Simulation summary

Crystal & Space group & System & Method & Calculated electronic band gap [eV] & observed \\
\hline
trigonal Hf$_2$CP & #164 & - & PBE & 0.0 & - \\
BN & P-6m2 & - & GFN1-xTB (tight binding) & 4.0 & optical gap = 6.04 eV (deep-UV cryogenic micro-photoluminescence of the exciton) \\
γ-LiBO$_2$ & - & (001) in-plane biaxial strain of -0.75% & PBE & 7.7 & unstrained LiBO2 (P21/c): optical gap = 7.56 eV (vacuum-UV transmission cutoff) \\
tetragonal YBi$_2$O$_4$Cl & #123 & - & HSE06@PBE & 2.4 & optical gap = 2.5 eV (from a Tauc plot that assumes an indirect gap, at an unstated temperature, by diffuse reflectance, on a powder) \\
K2NiF4-type K$_2$MgF$_4$ & - & - & HSE06@PBE & 8.9 & - \\
fluorite-type SrCl$_2$ & - & -3% uniaxial deformation along [111] & GW (G₀W₀@PBE) & 7.7 & unstrained SrCl2 (Fm-3m): band gap = 7.5 eV \\
cristobalite-type BAsO$_4$ & - & (001) in-plane biaxial strain of +1% & GW (G₀W₀@PBEsol) & 7.7 & - \\
wurtzite AlN & P63mc & +3% biaxial strain in the (0001) plane & PBEsol & 3.5 & unstrained AlN (P63mc): band gap = 6.28 eV \\